Calculated properties

Mg3Nb6O11 [No. 164], Ge incorporated on the Mg sublattice (GeMg) (6-fold site), 1-in-6 replacement by r²SCAN+rVV10 => calculated largest spacing between adjacent energy levels near the Fermi level 0.577 eV, calculated E_LUMO − E_HOMO 0.577 eV
Ti3Pd3Ge2Si, (10-10) film, about 11 Å thick (on the ordered crystal's own axes), with Sn for the outermost Ge by HSE06 hybrid DFT => magnetic moment per atom 0.25 μB/atom
palladium diselenide [No. 14], Pt incorporated on the Pd sublattice (PtPd), 1-in-12 replacement by HSE06 hybrid DFT => calculated largest spacing between adjacent energy levels near the Fermi level 0.698 eV, calculated E_LUMO − E_HOMO 0.698 eV [experiment: undoped PdSe2 (distorted pyrite-type orthorhombic, Pbca): band gap = 0.4 eV]
ZrNb2MoN4 (11-20) surface [No. 156], 4.5 Å slab by HSE06 hybrid DFT => work function Φ 3.80 eV
Nb4AsP3 [No. 8], Te incorporated on the As sublattice (TeAs) (site 1 of 2), 1-in-4 replacement by r2SCAN meta-GGA (remark: doubtful: the average over energy may be far from the value at the Fermi level itself, and can even change the other way) => density of states N(E) averaged over approximately EF ± 0.4 eV 0.274 states/eV per atom
Ag5F4Br [No. 87] by PET-MAD-S 1.6 (machine-learned potential) => wavenumber of the lowest-lying optical phonon at the Brillouin zone centre (negative if imaginary) -41.14 cm⁻¹
FeCoNi4 [No. 6] by GGA-PBEsol => atomic volume 10.5 Å^3/atom
Ga2Al3As3Sb2 (100) surface [No. 44], 8.3 Å slab by r2SCAN meta-GGA => surface energy γ 0.68 J/m²
Ti3Ru [Fm-3m], (110) surface, 8.8 Å film by HSE06 hybrid DFT => magnetic moment per atom 0.75 μB/atom
gallium monochloride [No. 12] by rVV10 => atomic volume 27.3 Å^3/atom
La3CrAl3Ge2 [P-62m], (10-10) surface, 18.6 Å film by HSE06 hybrid DFT => magnetic moment per atom 0.40 μB/atom
Ba2SrTaO6 [No. 12] by r2SCAN meta-GGA => density of states N(E) averaged over approximately EF ± 0.2 eV 1.056 states/eV per atom
HfZr2Pt4Sb4 [No. 121], neutral Zr monovacancy (VZr), 33-atom simulation cell, with respect to the elemental phases by HSE06 hybrid DFT (remark: doubtful: it includes the strain energy of another functional's geometry) => energy of formation 5.01 eV
B2 ScCo (110) surface, 6.5 Å slab by PBEsol+SOC => largest local spin magnetic moment μ_spin 0.181 μB, maximum absolute site-resolved orbital moment m_orb 0.014 μB
TiMn2S6 [P-3m1], Cl substituting for S (site 2 of 3), 1 in 24 by rVV10 => energy of substitution -0.46 eV
Rh3Cu (11-20) surface [No. 187], 4.0 Å slab by HSE06 hybrid DFT => calculated band-gap energy 0.00 eV
Cu2HgSnTe4 [I-42m], Mo substituting for Hg, 1 in 4 by r²SCAN+D3(BJ)-ATM => energy of substitution 1.83 eV
CoI3 [No. 148], ultrathin sheet, 3 monolayers by r2SCAN meta-GGA => electron affinity 4.67 eV
CaGa4 [No. 2], neutral Ga monovacancy (VGa) (site 1 of 2), 25-atom simulation cell by MS-PBEl => density of states N(E) averaged over approximately EF ± 0.4 eV 0.271 states/eV per atom
lanthanum scandate [No. 148] by DFT-LDA => atomic volume 13.7 Å^3/atom [experiment: LaScO3 (Pnma): volume = 13.31 Å³/atom (diffraction)]
Ti2AgAl3 [No. 156], Hf incorporated on the Ti sublattice (HfTi) (site 2 of 2), 1-in-8 replacement by r²SCAN+SOC => density of states N(E) averaged over approximately EF ± 0.4 eV 0.628 states/eV per atom
ZnAl2SeTe3 [P1] by MACE-MPA-0 (machine-learned potential) => bulk modulus B0 35 GPa
U2PN2 (10-11) surface [No. 164], 8.7 Å slab by optPBE-vdW => work function Φ 2.64 eV
Pt4NiCuAl9 [No. 1], neutral Al monovacancy (VAl) (site 5 of 9), 45-atom simulation cell by r²SCAN+SOC => density of states N(E) averaged over approximately EF ± 0.4 eV 0.452 states/eV per atom